DFT results

1. barium lanthanum oxide Ba2La2O5 (space group P4/mmm, tetragonal): DFT-PBEsol electron effective mass 0.41 m_e
2. C5H5BrNO4Re (space group P-1, triclinic), at a pressure of 2 GPa: rVV10 lowest optical phonon at the zone centre (negative if imaginary) 28.98 cm⁻¹
3. TaCo4Au (space group F-43m), spins ferromagnetic: DFT-PBEsol volume 12.1 Å³/atom
4. V4Rh4As3P (space group Pm, monoclinic): DFT-PBEsol formation energy -0.59 eV/atom
5. strontium zirconium iron oxide Sr3ZrFe2O9 (space group P4/mmm, tetragonal): SevenNet-l3i5 (machine-learned potential) bulk modulus 137 GPa
6. CrIr3 intermetallic (space group P6_3/mmc, hexagonal), uniaxial strain ε = +1.5% along [0001]: DFT-PBEsol magnetic moment 0.13 μB/atom
7. Cu2HgSiSeS2Te (space group Cm, monoclinic), uniaxial strain ε = +2% along [001]: hybrid DFT (HSE06) theoretical band gap 1.16 eV
8. In4GaB2P7 (space group Imm2, orthorhombic), biaxial ε∥ = +2%, (010) plane: HSE12 theoretical smallest direct gap 1.331 eV, median energy of the optical transitions 5.198 eV
9. C4H6N4O3S2 (space group P-1, triclinic), at a pressure of 3 GPa: DFT (LDA) (remark: doubtful) hole mass (harmonic mean over directions) 4.252 m_e
10. zirconium aluminum chromium oxide Zr6AlCrO2 (space group Amm2, orthorhombic), at a pressure of 8 GPa: DFT-PBEsol density of states within about 0.2 eV of the Fermi level 0.691 states/eV per atom
11. wolframite InTaO4 (space group P2/c, monoclinic), biaxial ε∥ = -1%, (010) plane: DFT (r2SCAN) lattice constant a 4.800 Å, lattice constant b 5.873 Å, lattice constant c 5.127 Å, density 8.269 g/cm³, mean distance to the nearest neighbour 1.962 Å, shortest distance from In to its first shell of neighbours 2.125 Å [lab value: InTaO4 (P2/c): a = 4.832 Å (powder XRD, on the paper's own axes)]
12. Ag3AsS4 (space group I-42m, tetragonal): DFT-PBEsol formation energy -0.08 eV/atom
13. NiO (space group I4/mmm), spins up-up-down: HSEsol theoretical band gap 3.65 eV [lab value: NiO (phase not stated): band gap = 3.7 eV (from high-temperature measurements, conductivity and photoconductivity)]
14. AgPd3Au2Sn8 intermetallic (space group Pm, monoclinic): DFT (r2SCAN) formation energy -0.24 eV/atom
15. barium calcium sulfide Ba2CaS3 (space group P-3m1, trigonal): SevenNet-0 (machine-learned potential) shear modulus (Hill average) 22.63 GPa, Young's modulus (Hill average) 58.07 GPa, elastic constant C11 76.18 GPa, elastic constant C12 31.08 GPa, elastic constant C13 33.53 GPa, elastic constant C33 56.35 GPa
16. lithium tantalum sulfide LiTaS3 (space group Pnma, orthorhombic), biaxial ε∥ = +3%, (010) plane: DFT (r2SCAN) volume 20.3 Å³/atom
17. C14H18Br2At2N2 (space group P-1, triclinic), uniaxial strain ε = +1.5% along [100]: PET-MAD-S 1.6 (machine-learned potential) energy relative to the unstrained cell 0.106 meV/atom, uniaxial stress, positive in tension 0.075 GPa
18. cadmium hafnium oxide CdHfO3 (space group R-3, rhombohedral): DFT-PBEsol volume 13.0 Å³/atom
19. InBiSb2S3Te3 (space group Pm, monoclinic): r2SCAN+D3(BJ) onset of strong absorption (10 per μm) 1.261 eV, reflectance at 589 nm 54.12 %, refractive index at 589 nm 4.960, extinction coefficient at 589 nm 2.779, refractive index at 193 nm 1.172, extinction coefficient at 193 nm 1.549
20. Co6CuAu intermetallic (space group P2/m, monoclinic): DFT (r2SCAN) density 10.71 g/cm³, mean distance to the nearest neighbour 2.464 Å, lattice constant a 4.389 Å, lattice constant b 2.616 Å, lattice constant c 8.504 Å, β of the conventional cell 102.7 °
21. CsSrP (space group P4/nmm): DFT-PBEsol formation energy -0.75 eV/atom
22. Pu2O2S (space group P-3m1), +0.8% uniaxial strain along [0001]: hybrid DFT (HSE06) volume 18.2 Å³/atom [lab value: unstrained Pu2O2S (P-3m1): volume = 18.13 Å³/atom (diffraction)]
23. hafnium selenide Hf2Se (space group P6_3/mmc, hexagonal): DFT-PBEsol theoretical band gap 0.00 eV
24. Ru3Ni3Ge2Si2 (space group Cm, monoclinic): r2SCAN+rVV10 volume 13.6 Å³/atom
25. Cu4PbSiS4Se2 (space group Cm, monoclinic), biaxially strained by -3.6% in the (001) plane, cell otherwise fixed: DFT (r2SCAN) mean distance to the nearest neighbour 2.225 Å, shortest distance from S to its first shell of neighbours 2.125 Å, longest distance from S to its first shell of neighbours 2.290 Å
26. PbPdSe2O6 (space group C2/c, monoclinic): hybrid DFT (HSE06) mean distance from the Pb site to its 8 nearest neighbours 2.721 Å
27. C2H6Hg2O6S2 (space group C2/c, monoclinic): DFT (LDA) theoretical band gap 3.01 eV
28. Pb2SnS3 (space group Amm2): DFT-PBEsol electron effective mass 0.25 m_e
29. ErPdAs2 (space group P4/nmm): PET-OMat-S (machine-learned potential) (remark: not the ground state) elastic constant C44 50.61 GPa, Poisson's ratio (Hill average) 0.307, longitudinal speed of sound in a polycrystal 4.016 km/s, transverse speed of sound in a polycrystal 2.120 km/s, elastic Debye temperature 262.6 K
30. TaCo5 intermetallic (space group C2/m, monoclinic): r2SCAN+rVV10 density of states within about 0.2 eV of the Fermi level 0.810 states/eV per atom, spin polarisation near the Fermi level -52.01 %, largest spin moment on one atom 1.762 μB
31. magnesium tin zinc oxide MgSn3Zn2O6 (space group Cmm2, orthorhombic): r2SCAN+D3(BJ) hole mass (harmonic mean over directions) 0.720 m_e
32. CoPdAu2Sn4 (space group C2/m), -2.4% biaxial strain in the (100) plane: vdW-DF-C09 density of states within about 0.2 eV of the Fermi level 0.567 states/eV per atom